Compound; Space group; Case; Theory; Result; observed
NiAs-type PtSb; P63/mmc; -; r2SCAN+rVV10; "density 12.74 g/cm³; energy above competing phases 12 meV/atom; cohesive energy 4.88 eV/atom; states at Fermi level 0.44 per eV per atom"; -
CaHg5Zn2; Immm; -; DFT-r2SCAN; "width of the hyperbolic range of photon energy 0.00 eV; chroma C* 1; lightness L* 88; redness a* 1; yellowness b* 1; least plasma energy over polarisations 5.15 eV"; -
Cs2Se3S2; Cm; -; G0W0 with spin-orbit coupling; calculated band gap 2.3 eV; -
LiAlSiS4; P222; -; DFT-HSE06; calculated band gap 4.2 eV; -
alpha-PbO2-type SnO2; Pbcn; gap: HSE06, wavelength: 589, thickness: 500; DFT-r2SCAN; calculated Kane energy of the transition across the least direct gap 0.65 eV; -
Nb2CSb2; P-3m1; -; r2SCAN+rVV10; net magnetic moment 0.0 μB per atom; -
Ta2O5; I41/amd; -; DD-r2SCANH with spin-orbit coupling; calculated band gap 4.5 eV; Ta2O5 (Amm2): band gap 4.0 eV (powder, diffuse reflectance)
LaNiC2; Cc; -; DFT-r2SCAN; volume 14 Å³ per atom; -
ZnAsP; P21; -; DFT-HSE06; formation energy -0.2 eV per atom; -
Nb2GeH2; I4/mmm; -; DFT-PBE; volume 11 Å³ per atom; -
TlPbBi; P-6m2; -; DFT-r2SCAN; volume 32 Å³ per atom; -
CaCdCl4; R-3m; -; r2SCAN+rVV10; "density 3.13 g/cm³; energy above competing phases 26 meV/atom; cohesive energy 3.56 eV/atom"; -
Cs2ZnGeCl6; R3m; -; r2SCAN+rVV10; formation energy -1.7 eV per atom; -
TaOBr2; C2/m; temperature: 300; r2SCAN+rVV10; "lattice thermal conductivity in r2SCAN with dispersion forces at 300 K in the best direction 14.3 W/(m K); mean lattice thermal conductivity with one isotope of each element at 300 K by the Boltzmann equation in r2SCAN 9.35 W/(m K); share of the heat-carrying phonons' scattering that is by four-phonon collisions at 300 K by the Boltzmann equation in r2SCAN 11 %; free path beyond which half of the heat is carried at 300 K by the Boltzmann equation in r2SCAN 28.2 nm"; -
ordered BiI0.5Br0.5; C2/m; -; r2SCAN+D4; density 6.68 g/cm³; -
TlZnMoO4(OH); P31; -; r2SCAN+rVV10; "bulk modulus 28 GPa; shear modulus 7 GPa; Young's modulus 20 GPa"; -
BaCdSb2; I4/mmm; -; r2SCAN+rVV10; "density 6.44 g/cm³; energy above competing phases 14 meV/atom; cohesive energy 3.05 eV/atom; states at Fermi level 0.15 per eV per atom"; density 6.56 g/cm³ (SrZnBi2 type, single crystal, X-ray density, X-ray diffraction)
VNiB2; Pnma; -; DFT-r2SCAN; volume 9 Å³ per atom; -
TlBSe3; Cc; -; r2SCAN+rVV10; "lowest optical vibration at Γ 29 cm⁻¹; highest vibration at Γ, with the longitudinal shift 663 cm⁻¹"; -
SrPtBe; P213; -; DFT-r2SCAN; volume 21 Å³ per atom; -
Li5S2Cl; R3m; -; DFT-r2SCAN; volume 17 Å³ per atom; -
YbNiAl4; Cmcm; -; DFT-r2SCAN; "density 5.59 g/cm³; energy above competing phases -4 meV/atom; cohesive energy 4.04 eV/atom; states at Fermi level 0.36 per eV per atom"; -
KPd3B; P6/mmm; -; DFT-r2SCAN; "density 7.73 g/cm³; energy above competing phases -15 meV/atom; cohesive energy 4.10 eV/atom; states at Fermi level 0.19 per eV per atom"; -
KMgAs; P4/nmm; -; r2SCAN+rVV10 with independent particles and r2SCAN+rVV10's gap, at long wavelengths; "long-wave birefringence by independent particles 0.045; long-wave refractive index by independent particles 2.57"; -